Formula	Symmetry	System	Functional	Result
CuInSTe	I212121	-	DFT (r2SCAN)	net magnetic moment μ 0.00 μB/atom
D8m pentamolybdenum trisilicide(001) slab	-	-	the study of adsorption in BEEF-vdW (on RPBE's structures)	BEEF-vdW ensemble standard deviation of the CO adsorption energy 0.14 eV
S4Ta3	P63/m	-	DFT (r2SCAN)	atomic volume 19.2 Å³ per atom
ferruccite (NaBF4)	Cmcm	-	r2SCAN+rVV10	shear modulus μ 15 GPa; elastic modulus (E) 40 GPa
AuCa3(010) slab	Pnma	-	DFT (r2SCAN)	surface energy σ 0.53 J/m^2
IrZn4	I4/m	-	DFT-PBEsol	crystal density 11.09 g/cm^3; energy above the convex hull of competing phases 36 meV per atom; Fermi-level density of states 0.32 per eV per atom
CaO8SrU2	R-3m	-	PBE0	formation energy from the elements -3.40 eV/atom
Gd6O12W	R-3	-	hybrid DFT (HSE06)	theoretical Eg (direct) 4.41 eV; theoretical band-gap energy (incl. SOC) 4.22 eV
Ba6F26Mg7	Immm	-	a hybrid's calculation of manganese's light (HSE06 ΔSCF on r2SCAN+U's structure, scaled to measurement)	luminescence energy of divalent manganese 1.997 eV
Ga3N4Sc	Cm	-	r2SCAN+rVV10	crystal density 5.34 g/cm^3; energy above the convex hull of competing phases 144 meV per atom; cohesive energy 5.02 eV/atom
NbNi2ScSn2(103) slab	I-42d	NSP calculation	DFT (r2SCAN)	surface energy σ 2.08 J/m^2
Al8B16Bi7FeO48(001) slab	C2	-	DFT (r2SCAN)	surface energy σ 0.89 J/m^2